tetragonal CsAuCl3: theory against experiment

Volume
- calculated, PBE: 32.95 Å³/atom
- lab: 30.49 Å³/atom (diffraction)

Lattice constant a
- calculated, PBE: 7.623 Å
- lab: 7.49 Å (tetragonal perovskite superlattice)
- lab: 7.51 Å (K7_6)

Lattice constant c
- calculated, PBE: 11.29 Å
- lab: 10.89 Å (K7_6)
- lab: 10.87 Å (tetragonal perovskite superlattice)